First-principles data

compound; symmetry; system; observed; method; result
Fe4SiAs3; P63/mmc; (30-31) surface; -; r2SCAN; γ_surf 0.98 J/m2
NbV2O6; P1; -; -; r2SCAN+U; "maximum local magnetic moment 1.45 μ_B; saturation magnetization 0.00 T; energy gain of the FM state over the most stable alternative spin configuration -4 meV per magnetic atom"
Hf4Fe4Ge3Si4; I4/mmm; -; -; r2SCAN; "maximum local magnetic moment 1.87 μ_B; saturation magnetization 0.00 T; absolute spin polarisation at the Fermi level 0.00 %; energy gain of the FM state over the most stable alternative spin configuration -48 meV per magnetic atom"
Ca3La3(BO3)5; P63mc; -; -; r2SCAN0; ΔHf -3.33 eV per atom
BiAl(BO3)2; C2; -; -; HSE06; calculated energy gap 5.55 eV
Al3VO7; C2; -; -; r2SCAN; magnetic moment per atom 0.00 μ_B/atom
B2Se3 (boron selenide); Cmc21; spin-paired calculation; -; r2SCAN+rVV10; ΔHf -0.12 eV per atom
Mg3VO4; R-3m; -; -; r2SCAN+U; "energy gain ΔE of the spin-spiral (SS) state vs. the lowest collinear state 10.1 meV per magnetic atom; twist rate of the spin spiral 403 ° per nm; pitch length of the magnetic spiral 9 Å; spin-spiral turn angle between the closest neighbors that turn, measured from collinear alignment 60 degrees"
Y2Si3O3N4; P-421m; -; -; r2SCAN; volume 11.8 Å3/atom
BaMoS4; I41/a; -; -; r2SCAN; ΔHf -1.19 eV per atom
YMo4N5; Pm; -; -; r2SCAN; "mass density 7.43 g cm⁻³; ΔE vs. competing phases 28 meV/atom; crystal binding energy relative to isolated atoms 5.88 eV per atom; total DOS at the Fermi energy 0.31 per eV per atom"
LiBe4In4Al5Si6N20 (010); Pc; -; -; r2SCAN; γ_surf 1.67 J/m2
Ba4Hf3Ta8O23; P-3m1; -; -; r2SCAN; bulk modulus K 195 GPa
Zn3PtO5; Pmn21; -; -; r2SCAN; volume 11.5 Å3/atom
Y2O3; P63/mmc; -; Y2O3 (Ia-3): volume = 14.91 Å³/atom (diffraction); r2SCAN; volume 15.2 Å3/atom
WRe3; P42/mmc; (112) surface; -; r2SCAN; γ_surf 3.30 J/m2
BaMn2Ge4As3; Amm2; -; -; LDA; stabilization energy of the lowest collinear or noncollinear state relative to the ferromagnet 258 meV per magnetic atom
Cr2Si; Pnma; -; -; r2SCAN; magnetic moment per atom 0.02 μ_B/atom
Y2RuO5; Pnma; -; -; r2SCAN; magnetic moment per atom 0.00 μ_B/atom
spinel TiGe2N4; -; -; -; r2SCAN; ΔHf -0.45 eV per atom
Sc2NiCu; Pm-3m; -; -; r2SCAN; "modulus of elasticity in shear 42 GPa; Young modulus 111 GPa"
FeGaGe2; P-3m1; -; -; r2SCAN; "mass density 6.03 g cm⁻³; ΔE vs. competing phases 97 meV/atom; crystal binding energy relative to isolated atoms 3.78 eV per atom; total DOS at the Fermi energy 0.22 per eV per atom"
SrLa2MnO6; Pmmn; -; -; r2SCAN+U; magnetic moment per atom 0.00 μ_B/atom
LaCu3AlTc3O12; R-3; -; -; r2SCAN+U; magnetic moment per atom 0.00 μ_B/atom
AgGaSnO2; P2/m; -; -; r2SCAN+rVV10; "mass density 7.26 g cm⁻³; ΔE vs. competing phases 98 meV/atom; crystal binding energy relative to isolated atoms 4.34 eV per atom; total DOS at the Fermi energy 0.12 per eV per atom"
ScPdAuGa (331); F-43m; -; -; r2SCAN; γ_surf 1.19 J/m2
Fe3Co2Ni; P4/mmm; double counting: fixed, bands: pbesol, kelvin: 600; -; PBEsol+DMFT at 600 K with a fixed double counting; "percentage of magnetic-ion-derived states at the poorer edge of the DMFT gap Eg, reported as 0 if Eg is zero or set by a wide band 0.00 %; DMFT lasting moment m averaged over the Fe sites 2.41 μ_B"
ScW7; P4/mmm; -; -; r2SCAN; volume 16.5 Å3/atom
HfZr4C4; P2/c; -; -; r2SCAN; calculated energy gap 0.00 eV
Sr3RhO5; P-1; -; -; r2SCAN; ΔHf -2.38 eV per atom
Ti2SiN4; P21/c; -; -; r2SCAN+rVV10; magnetic moment per atom 0.00 μ_B/atom
Sc3Si5; Fdd2; no spin; -; r2SCAN; calculated energy gap 0.00 eV